crystal	space group	system	functional	remark	result	observed
D019 MoIr3	-	-0.5% biaxial strain in the (0001) plane	r²SCAN	-	a-axis length 5.485 Å; unit cell dimension c 4.409 Å; density 19.45 g cm⁻³; mean nearest-neighbour (NN) spacing 2.714 Å; shortest bond length from Mo to its first coordination sphere 2.716 Å; longest Mo–X distance (X = first-shell neighbor) 2.742 Å	unstrained MoIr3 (MgCd3 type, P63/mmc): a = 5.487, c = 4.385 Å
LaPdCuZn	R3m	-1.5% biaxial strain in the (0001) plane	r²SCAN	-	a-axis length 4.294 Å; unit cell dimension c 14.87 Å; density 7.853 g cm⁻³; mean nearest-neighbour (NN) spacing 2.655 Å; shortest bond length from Pd to its first coordination sphere 2.563 Å; longest Pd–X distance (X = first-shell neighbor) 3.116 Å	-
Pd12AuGe3	P4/mmm	-	r²SCAN	-	density of electronic states g(E) within roughly 0.4 eV on either side of the Fermi level 0.756 states/eV per atom	-
Hg9Li	Pmmm	-	HISS	-	calculated E_gap 0.00 eV	-
K2BaMnV2O8	P-3m1	-	EV93	doubtful	direction-averaged hole mass mh (harmonic mean) 8.403 m_0	-
NaCuBi2O2Se2	P-4m2	-	MACE-MPA-0 (machine-learned potential)	-	E_form -0.83 eV per atom	-
CH7N7O4	Pc	+1.2% biaxial strain in the (001) plane	r²SCAN+D4	-	atomic volume 9.1 Å³/atom	unstrained CH7N7O4 (Pc): volume = 9.59 Å³/atom (293 K, diffraction)
MgLaPtIn3	Pmma	-4.5% biaxial strain in the (001) plane, other dimensions held	rMS-RPBEl	-	density of electronic states g(E) within roughly 0.4 eV on either side of the Fermi level 0.332 states/eV per atom	-
Pt2CuAl4	I4/mmm	on the lattice of Co2CuAl4	r²SCAN	-	polycrystalline Poisson's ratio ν (Hill average) 0.331; polycrystalline longitudinal elastic wave velocity vl 5.788 km s⁻¹; aggregate shear-wave velocity VS 2.908 km s⁻¹; θD from the mean sound velocity 410.2 K	-
CuAgCdSiSe2Te2	C2	-	HSE	-	calculated minimum direct band gap 1.087 eV	-
BaCa2NP	P4/mmm	-	TPSS	-	atomic volume 24.8 Å³/atom	-
ordered Si0.5Sn0.5	Cm	-1% biaxial strain in the (001) plane	PET-OMat-S (machine-learned potential)	-	atomic volume 30.0 Å³/atom	-
RbAu2PSe4	I222	+2.25% biaxial strain in the (001) plane	r²SCAN	-	atomic volume 30.5 Å³/atom	-
Sb2AsS2	C2/m	+1.5% biaxial strain in the (100) plane	HSE06+D3	-	atomic volume 24.6 Å³/atom	unstrained Sb2AsS2 (C2/m): volume = 24.04 Å³/atom (diffraction)
moganite (silicon dioxide)	C2/c	-0.8% biaxial strain in the (010) plane	GGA-PBEsol	-	direction-averaged hole mass mh (harmonic mean) 2.988 m_0; strain energy per atom 0.719 meV per atom; average in-plane stress (tensile positive) -0.623 GPa	-
montroydite (mercury oxide)	-	-	v2-sregTM	-	direction-averaged hole mass mh (harmonic mean) 1.320 m_0	-